Computed values

crystal & symmetry & theory & remark & result & measured \\
\hline
Co & Fm-3m & r²SCAN & - & largest atomic moment 1.95 μB; magnetisation 1.98 T; size of the spin polarisation at Fermi level 59 %; lead of parallel spins over the best other order 265 meV per magnetic atom & saturation magnetisation 1.759 T (γ); Co (cubic close-packed (fcc), nanocrystalline, Fm-3m): ordered moment 1.8 μB (film, 21.6 nm, for Co, 300 K, SQUID magnetometry) \\
Sm$_{16}$RuZn$_{7}$Sb$_{32}$ & I-42m, #121 & r²SCAN+rVV10 & 4f moments left out; the magnetic order is undecided & largest atomic moment 0.73 μB; magnetisation 0.00 T; size of the spin polarisation at Fermi level 0.00 %; lead of parallel spins over the best other order -3 meV per magnetic atom & - \\
Fe3Ga2Ge4 & Cmcm & r²SCAN & - & largest atomic moment 1.91 μB; magnetisation 0.00 T; size of the spin polarisation at Fermi level 0.00 %; lead of parallel spins over the best other order -41 meV per magnetic atom & - \\
Y$_{11}$Al$_{20}$RuO$_{48}$ & F222, #22 & r²SCAN & the magnetic order is undecided & largest atomic moment 2.02 μB; magnetisation 0.04 T; lead of parallel spins over the best other order 0.0 meV per magnetic atom & - \\
beta-BiFeO3 & Pnma & r²SCAN+U & - & largest atomic moment 3.95 μB; magnetisation 0.00 T; lead of parallel spins over the best other order -197 meV per magnetic atom & BiFeO3 (R3c): saturation magnetisation 0.0013 T (298 K, approximate, epitaxial film of an antiferromagnet); BiFeO3 (perovskite, R3c): ordered moment 3.7 μB (for Fe, neutron diffraction) \\
Ca$_{8}$La$_{8}$Fe$_{8}$Sn$_{7}$RuO$_{48}$ & P1, #1 & HSEsol & the magnetic order is undecided & largest atomic moment 4.02 μB; magnetisation 0.02 T; lead of parallel spins over the best other order -16 meV per magnetic atom & - \\
Ba$_{24}$Sn$_{7}$RuO$_{40}$ & C2, #5 & r²SCAN & the magnetic order is undecided & largest atomic moment 0.96 μB; magnetisation 0.02 T; lead of parallel spins over the best other order 0.0 meV per magnetic atom & - \\
Ba$_{8}$SrAu$_{4}$ReO$_{16}$ & Pm, #6 & r²SCAN & the magnetic order is undecided & largest atomic moment 0.46 μB; magnetisation 0.02 T & - \\
Sc$_{15}$In$_{16}$VS$_{48}$ & P1, #1 & HSE06+D3 & the magnetic order is undecided & largest atomic moment 1.75 μB; magnetisation 0.01 T & - \\
In11W12BO48 & Cmm2 & r²SCAN+U & the magnetic order is undecided & largest atomic moment 0.45 μB; magnetisation 0.08 T; lead of parallel spins over the best other order 0.0 meV per magnetic atom & - \\
GdCu2 & P6/mmm & r²SCAN & - & largest atomic moment 7.12 μB; magnetisation 0.00 T; size of the spin polarisation at Fermi level 0.00 %; lead of parallel spins over the best other order -12 meV per magnetic atom & - \\
Ni$_{3}$Fe$_{4}$(PO$_{4}$)$_{6}$ & P-1, #2 & r²SCAN+U & - & largest atomic moment 3.96 μB; magnetisation 0.00 T; lead of parallel spins over the best other order -17 meV per magnetic atom & - \\
Fe$_{3}$Ni$_{4}$Ga & I4/mmm, #139 & r²SCAN & - & largest atomic moment 3.02 μB; magnetisation 1.43 T; size of the spin polarisation at Fermi level 40 %; lead of parallel spins over the best other order 36 meV per magnetic atom & - \\
FeCo$_{4}$Ni$_{8}$ & C2/m, #12 & r²SCAN & - & largest atomic moment 3.02 μB; magnetisation 1.33 T; size of the spin polarisation at Fermi level 67 %; lead of parallel spins over the best other order 60 meV per magnetic atom & - \\
Sr8Cu8BrF31 & Cm & r²SCANh & the magnetic order is undecided & largest atomic moment 0.81 μB; magnetisation 0.00 T; lead of parallel spins over the best other order -1 meV per magnetic atom & - \\
PuAl$_{4}$ & Imma, #74 & r²SCAN & - & largest atomic moment 4.97 μB; magnetisation 0.00 T; size of the spin polarisation at Fermi level 0.00 %; lead of parallel spins over the best other order -95 meV per magnetic atom & - \\
VNi$_{15}$Al$_{4}$ & P4/mmm, #123 & r²SCAN & the magnetic order is undecided & largest atomic moment 0.38 μB; magnetisation 0.14 T; size of the spin polarisation at Fermi level 64 %; lead of parallel spins over the best other order 0.0 meV per magnetic atom & - \\
ordered TiTa$_{0.5}$Nb$_{0.5}$ & Fm-3m, #225 & r²SCAN & - & largest atomic moment 0.99 μB; magnetisation 0.00 T; size of the spin polarisation at Fermi level 0.00 %; lead of parallel spins over the best other order -59 meV per magnetic atom & - \\
Zr$_{6}$GaC$_{4}$ & Cmcm, #63 & r²SCAN & the magnetic order is undecided & largest atomic moment 0.05 μB; magnetisation 0.02 T; size of the spin polarisation at Fermi level 0.00 % & - \\
TiV$_{3}$ & Fm-3m, #225 & r²SCAN & - & largest atomic moment 1.71 μB; magnetisation 0.17 T; size of the spin polarisation at Fermi level 3 % & - \\
GdCuSi$_{2}$ & Cmcm, #63 & r²SCAN & - & largest atomic moment 7.08 μB; magnetisation 0.00 T; size of the spin polarisation at Fermi level 0.00 %; lead of parallel spins over the best other order -20 meV per magnetic atom & - \\
Ca$_{3}$ZnFe$_{12}$Ti$_{16}$O$_{48}$ & P1, #1 & r²SCAN+U & the magnetic order is undecided & largest atomic moment 3.43 μB; magnetisation 0.67 T; lead of parallel spins over the best other order 0.0 meV per magnetic atom & - \\
Ag$_{8}$Hg$_{3}$Ge$_{4}$RuTe$_{8}$S$_{8}$ & C2, #5 & r²SCAN+rVV10 & - & largest atomic moment 0.70 μB; magnetisation 0.00 T; lead of parallel spins over the best other order -34 meV per magnetic atom & - \\
SrFeTeO$_{6}$ & C2, #5 & r²SCAN+U & the magnetic order is undecided & largest atomic moment 3.40 μB; magnetisation 0.38 T; lead of parallel spins over the best other order 0.0 meV per magnetic atom & - \\